Calculated properties

- trigonal TiMo2 (space group P-3m1, No. 164): EAM (force field) atomic volume 16.3 Å³/atom
- Au4Li2Pd (space group Immm): GGA-PBEsol atomic volume 15.5 Å³/atom
- hexagonal TaCo (space group P6_3/mmc, No. 194): EAM (force field) atomic volume 14.3 Å³/atom
- SrAlNbO5 (space group C2/c): GGA-PBEsol atomic volume 13.2 Å³/atom
- MgNbFeNi (space group F-43m): GGA-PBEsol atomic volume 13.4 Å³/atom
- Ge5Si4C (space group R3m): PET-OMat-S (machine-learned potential) atomic volume 19.9 Å³/atom
- RbKLu2P2O (space group I4mm): MACE-MPA-0 (machine-learned potential) atomic volume 24.4 Å³/atom
- orthorhombic TiV6Mo5 (space group Cmmm, No. 65): PET-OMat-S (machine-learned potential) atomic volume 14.6 Å³/atom
- rhombohedral KInF3 (space group R-3, No. 148): N12 atomic volume 18.6 Å³/atom
- orthorhombic MnIrCoSi (space group Imm2, No. 44): HSE06 hybrid DFT atomic volume 12.5 Å³/atom
- triclinic Zn2CuAl2Te6 (space group P1, No. 1): PET-OMat-S (machine-learned potential) atomic volume 30.3 Å³/atom
- tetragonal Cs4KCuO2S (space group P4/mmm, No. 123): GAM atomic volume 36.3 Å³/atom
- Ti3W4 (space group Fmm2): GGA-PBEsol atomic volume 15.8 Å³/atom
- auricupride (AuCu3): HISS atomic volume 13.4 Å³/atom; vs experimental value: volume = 13.08 Å³/atom (diffraction)
- orthorhombic Mg5LaY2 (space group Fmmm, No. 69): PET-OMat-S (machine-learned potential) atomic volume 27.0 Å³/atom
- orthorhombic Ca6Zn5Sn (space group Immm, No. 71): SG4 atomic volume 24.5 Å³/atom
- BaPbAl4O8 (space group Pm): HSE06 hybrid DFT atomic volume 14.7 Å³/atom
- ZnAlGaSe2S2 (space group P222): MS1 atomic volume 22.6 Å³/atom
- tetragonal Co2B (space group I4/mcm, No. 140): GGA-PBEsol atomic volume 8.4 Å³/atom; vs experimental value: volume = 8.85 Å³/atom (diffraction)
- NaLuO2 (space group R-3m): MACE-MPA-0 (machine-learned potential) atomic volume 13.3 Å³/atom
- monoclinic Hf2TeS3Cl4 (space group Cm, No. 8): rev-vdW-DF2 atomic volume 24.1 Å³/atom
- orthorhombic SbTaO4 (space group Cmc2_1, No. 36): GGA-PBEsol atomic volume 13.7 Å³/atom; vs experimental value: SbTaO4 (Pnna): volume = 13.37 Å³/atom (diffraction)
- monoclinic Hf2TiSnS4Se4 (space group C2/m, No. 12): rev-vdW-DF2 atomic volume 23.3 Å³/atom
- Zn5CdS2SeTe3 (space group Cm): r2SCAN meta-GGA atomic volume 25.4 Å³/atom